First-principles data

According to revTPSS, Co2Si in Pnma has an E$_{form}$ of -0.5 eV atom⁻¹. Measurements on Co2Si (Pnma) find a formation enthalpy of -27.6 kcal/mol (Co2Si type, orthorhombic).
At the r2SCAN0 level, the Ta-Pt compound TaPt$_{3}$ in No. 11 shows a cell volume per atom of 15 Å^3/atom. Measurements on it find a volume of 15.35 Å³/atom (diffraction).
According to BLYP, the europium tungsten oxide Eu$_{2}$W$_{3}$O$_{12}$ in No. 15 has a Eu spin moment of 6.02 μ_B.
According to HSE06, the barium thulium zinc oxide BaTm$_{2}$ZnO$_{5}$ in No. 62 has a cell volume per atom of 13 Å^3/atom. In the lab, it shows a volume of 13.57 Å³/atom (diffraction).
At the SCAN level, spinel Cr$_{2}$HgSe$_{4}$ shows a cell volume per atom of 22 Å^3/atom.
According to revPBE+D3, orthorhombic BaI2 in Pnma has a unit-cell edge length a of 8.807 angstrom, a unit-cell edge length b of 5.280 angstrom and a c-axis lattice parameter of 10.637 angstrom. Experimentally, it has a = 8.922, b = 5.304, c = 10.695 Å (quoted from Brackett et al., on the paper's own axes).
According to r2SCAN, Ta2NiS5 in Cmcm has a unit-cell edge length b of 12.745 angstrom and a c-axis lattice parameter of 15.165 angstrom. When it is measured, b = 12.11 Å (orthorhombic layered Cmcm, single crystal, X-ray diffraction, on the paper's own axes).
At the HSE06 level, Pb$_{4}$V$_{2}$O$_{21}$Se$_{6}$ in No. 43 shows an E$_{form}$ of -1.2 eV atom⁻¹.
At the revTPSS level, chalcocyanite (CuSO$_{4}$) shows a Cu spin moment of 0.64 μ_B. Experimentally, it has an ordered moment of 0.8 μB (CuSO4 type, for Cu, neutron diffraction).
At the vdW-DF3-opt2 level, cubic ZrBaO$_{3}$ shows a unit-cell edge length a of 4.199 angstrom. As measured, it has a = 4.193 Å (cubic perovskite).
According to r2SCAN, RbScSe$_{2}$O$_{6}$ in No. 186 has a cohesive energy E$_{coh}$ of 4.56 eV atom⁻¹.
According to PBE, Mn$_{7}$SiO$_{12}$ in No. 142 has a Mn spin moment of 3.88 μ_B.
At the B3LYP level, L12 YPd3 in Pm-3m shows a magnetic moment of 0.0 μ_B/atom.
According to BLYP, alpha-CsCl has a high-frequency dielectric constant of 2.59. In experiments on CsCl (Pm-3m), the electronic permittivity is 2.6 (square of refractive index).
At the r2SCAN+rVV10 level, C15 Pt$_{2}$Gd shows a magnetic moment of 2.4 μ_B/atom. Measurements on it find a saturation moment per atom of 2.26 μB.
According to revTPSS, the La-V-Al compound LaV$_{2}$Al$_{20}$ in No. 227 has a magnetic moment of 0.0 μ_B/atom.